Calculations on MnGeO3 (R3c) (-3.6% biaxial strain in the (0001) plane, other dimensions held) with RPBE yield a magnetic moment of 0.00 μB per atom.
With GGA-PBE, we obtain for Ge5 N8 Si1 (#6) (uniaxial strain ε = +0.8% along [010]) a longest distance from N to its first shell of neighbours of 1.888 Å and a mean transverse strain of -0.155 %.
Calculations on Ge1 O6 Sn1 Zn2 (#146) (at 12 GPa) with rigid-ion Morse (force field) yield a volume of 9.8 Å³ per atom.
Calculations on Mo1 O2 S2 W1 (#187) with PBE+D3(BJ) yield a computed band gap of 0.00 eV.
Calculations on delafossite CuInO2 (R-3m) with PET-OMAD-S (machine-learned potential) (remark: without LO-TO splitting) yield a highest zone-center phonon of 651 cm⁻¹. Experiment gives it a highest zone-centre phonon of 678 cm⁻¹ (3-layer polytype, powder, Raman).
Calculations on ScGaN2 (P3m1) with WC yield a computed smallest direct gap of 2.294 eV.
With mBJ, we obtain for Mg2 S1 Se1 (#156) (at 6 GPa) an electron effective mass of 0.32 electron masses.
Calculations on Nb3 Zr1 (#65) ((001) in-plane biaxial strain of +1.2%) with ADP (force field) (remark: doubtful: it relaxed to a cell whose proportions differ from the given one's by over 8%) yield a volume of 19.1 Å³ per atom.
With PET-MAD-S 1.6 (machine-learned potential), we obtain for Na2LiSc3S6 (P2/m) a formation energy of -1.88 eV per atom.
Calculations on rutile TiO2 (P42/mnm) with GGA-PBEsol (remark: doubtful) yield an electron effective mass of 0.82 electron masses. Experiment gives TiO2 (anatase, I41/amd) an electron mass of 1 m_e (smallest effective mass, slightly oxygen-deficient).
With PET-OMAD-S+D3(BJ) (machine-learned potential), we obtain for Al2 P1 Sb1 (#156) (uniaxial strain ε = -1% along [11-20]) a volume of 23.6 Å³ per atom.
With PET-OMat-S (machine-learned potential), we obtain for C4 Hf1 Nb1 Ta2 (#65) (uniaxial strain ε = -3% along [100]) a volume of 11.4 Å³ per atom.
With optB88-vdW, we obtain for Br1 Cl4 Li5 (#71) (+2.4% (010) biaxial strain, out-of-plane dimension fixed) a computed band gap of 5.53 eV.
Calculations on Al3 In1 N4 (#156) (at 4 GPa) with GGA-PBE yield a computed smallest direct gap of 1.462 eV.
Calculations on Hf1 N3 Ta2 (#164) with WC (remark: doubtful: it includes the strain energy of another functional's geometry) yield a formation energy of -1.31 eV per atom.
With GLLB-SC, we obtain for Ca3P2 (P-3m1) (+2% uniaxial strain along [11-20]) a hole mass (harmonic mean over directions) of 0.501 m_e.